Simulation summary

ilmenite-type lithium metatantalate in R-3, no. 148 by r2SCAN -> formation energy per atom -2.9 eV atom⁻¹ [experiment: LiTaO3 (hexagonal, R3c): formation enthalpy -1419.2 kJ/mol, or -2.9418 eV/atom (298 K)]
Rb2TeSe4 in Cmcm by r2SCAN+rVV10 -> energy release (−ΔE) on reactive uptake of O$_{2}$ 3.27 eV per molecule, first-step O$_{2}$ uptake by mass 6.5 %
cupric tungstate in P-1, no. 2 by PBE -> highest magnetic moment on any atom 0.56 Bohr magnetons, magnetisation μ$_{0M}$ 0.00 T, lowest energy among non-FM spin configurations, referenced to FM -40 meV per magnetic atom [experiment: ordered moment 0.67 μB (triclinic cuproscheelite, for Cu)]
(C4H6O4)(Br2) in P-1 by r2SCAN+D4 -> magnetic moment per atom 0.0 μB/atom
MgBe2F6 in C2 by HSE06 -> magnetic moment per atom 0.0 μB/atom
FeCrO3 in R3c by r2SCAN+U -> average volume per atom 10 Å^3/atom
BaFe2O2S2 in Pmna, transition: Néel by PBE force theorem, Monte Carlo -> AFM transition temperature T_N from force-theorem J$_{ij}$ 1089 K
IrZrHfGe in Pmmn, no. 59 by PBE -> formation energy per atom -0.9 eV atom⁻¹
PdB2S4 in I4/m by r2SCAN+rVV10 -> mass density 3.76 g/cm3, signed distance to the hull of all other phases (positive above) -4 meV/atom, E$_{coh}$ per atom 4.67 eV atom⁻¹
Pb$_{2}$IF$_{3}$ in P-3m1, no. 164 by PBE -> average volume per atom 21 Å^3/atom
Ni$_{2}$CaSrO$_{6}$ in P3m1, no. 156 by r2SCAN -> formation energy per atom -1.9 eV atom⁻¹
MnTl$_{2}$Cl$_{5}$ in P4/mmm, no. 123 by r2SCAN+U+rVV10 -> average volume per atom 28 Å^3/atom
TiRe2O6 in C2/m by r2SCAN -> calculated direct band gap 0.85 eV
ordered InSb$_{0.5}$As$_{0.5}$ in I-42d, no. 122 by HSE06+D3 -> formation energy per atom -0.2 eV atom⁻¹
Co$_{2}$CsF$_{7}$ in P4/mmm, no. 123 by r2SCAN+U fit to orders, Monte Carlo -> antiferromagnetic ordering temperature T_N by total-energy mapping 390 K
LiLa(CN2)2 in I4/mcm by r2SCAN -> mass density 3.75 g/cm3, signed distance to the hull of all other phases (positive above) 27 meV/atom, E$_{coh}$ per atom 5.84 eV atom⁻¹
Co3V2O8 in R-3m by r2SCAN+U -> highest magnetic moment on any atom 2.60 Bohr magnetons, magnetisation μ$_{0M}$ 0.73 T, lowest energy among non-FM spin configurations, referenced to FM 1 meV per magnetic atom
Cs2TlInF6 in Fm-3m by PBE0 -> magnetic moment per atom 0.0 μB/atom
Si(TeO3)2 in P21/c by PBE -> calculated direct band gap 3.79 eV
YTa2N2 in R-3m by r2SCAN -> magnetic moment per atom 0.0 μB/atom
VTl$_{2}$OF$_{5}$ in Imm2, no. 44 by HSE06 -> calculated direct band gap 3.04 eV
CdBa$_{2}$O$_{2}$S in R3m, no. 160 by r2SCAN -> calculated E$_{g}$ 2.3 eV
ZrMnPO in P4/nmm by r2SCAN+rVV10 -> average volume per atom 13 Å^3/atom
ZnBa$_{2}$As$_{2}$ in Ibam, no. 72 by HSE06 -> calculated direct band gap 1.35 eV